Calculated properties

Q: What does r²SCAN+D3(BJ)-ATM give for P2O2Te [#139]?
A: The density of states within about 0.2 eV of the Fermi energy is 0.230 states/eV per atom.

Task: estimate the HSEsol+SOC result for ZrPtS3Te [#156] (ε_biax = -1% in the (0001) plane).
Answer: calculated lowest direct bandgap 1.076 eV

Q: What does rVV10 give for HfZr2S3Se3 [#156]?
A: The enthalpy of formation is -1.50 eV/atom.

Task: estimate the DFT (PBEsol) result for LaRuRh2B [P4/mmm].
Answer: B0 190 GPa

Q: What does DFT-LDA give for AgCuGa2SeSTe2 [P1]?
A: The maximum phonon frequency at Γ (simulation cell) is 320.1 cm^-1.

Task: estimate the r2SCAN meta-GGA result for ordered InAs0.4Sb0.6 [#160] (ε_biax = -0.75% in the (11-20) plane).
Answer: cell volume per atom 32.2 Å³ per atom

Task: estimate the HSE06 hybrid DFT result for Sn7C [#38].
Answer: calculated band gap 0.00 eV

Measurements on SnS2 (P-3m1) find an optical gap of 2.29 eV (300 K, piezoreflectance).
Task: estimate the r²SCAN+rVV10 result for SnS2 [#166].
Answer: calculated band gap 1.37 eV

Task: estimate the r2SCAN meta-GGA result for Ba2Mg2As2O [#139].
Answer: cell volume per atom 23.7 Å³ per atom

Q: What does DFT-LDA give for Zr4CoCu [#65]?
A: The density of states within about 0.2 eV of the Fermi energy is 0.779 states/eV per atom.

Q: What does DD-RSH-CAM+SOC give for Cs2TaOF5 [I4mm]?
A: The calculated band gap is 10.43 eV.

Task: estimate the DFT-LDA result for SnGe3SeTe3 [Pm] (-1.5% biaxial strain in the (001) plane).
Answer: cell volume per atom 25.2 Å³ per atom

Q: What does PET-OMAD-S (machine-learned potential) give for HfNiSi [#62]?
A: The cell volume per atom is 14.3 Å³ per atom.

Q: What does MACE-MPA-0 (machine-learned potential) give for Ga3AlAs3Sb [#38]?
A: The GH is 28.78 GPa, the VRH-averaged elastic modulus E is 74.17 GPa, the Poisson's ratio (Hill) is 0.289, the empirically predicted hardness HV is 4.346 GPa, the longitudinal sound velocity vl (polycrystalline) is 4.473 km/s and the polycrystalline shear wave velocity is 2.439 km/s.

Task: estimate the OFR2 result for CdYAl [P63/mmc].
Answer: enthalpy of formation -0.43 eV/atom

Task: estimate the r²SCAN+rVV10 result for VCo [#65].
Answer: cell volume per atom 11.3 Å³ per atom